Calculated properties

* B2 NiMn (space group No. 221), under uniaxial strain of +2% in the [001] direction, other dimensions fixed: PBEsol+DMFT computed energy band gap 0.00 eV; vs experimental value: unstrained NiMn (L1_0, P4/mmm): band gap = 0 eV (a metal, no gap)
* WOBr4 (space group I4), -1.5% biaxial strain in the (001) plane: hybrid DFT (HSE06) computed energy band gap 1.75 eV
* WC-type NbN (space group P-6m2), at 1.5 GPa: rSCAN computed energy band gap 0.00 eV; vs experimental value: NbN (Fm-3m) at ambient pressure: band gap = 0 eV (a metal, no gap)
* triclinic C₄H₅NO₄Se (space group No. 2), in the C₄H₅NO₄S lattice: HSE06+D3(BJ) computed energy band gap 4.63 eV
* orthorhombic Mn₅Fe (space group No. 38): DFT-LDA computed energy band gap 0.00 eV
* rhombohedral Ni₂RuTaO₆ (space group No. 146): hybrid DFT (HSE06) (remark: doubtful) computed energy band gap 1.84 eV
* tetragonal indium bismuthide (InBi) (space group No. 129): HSE12 computed energy band gap 0.00 eV
* orthorhombic Y₅N₃O₃ (space group No. 25): evGW0@r2SCAN computed energy band gap 3.37 eV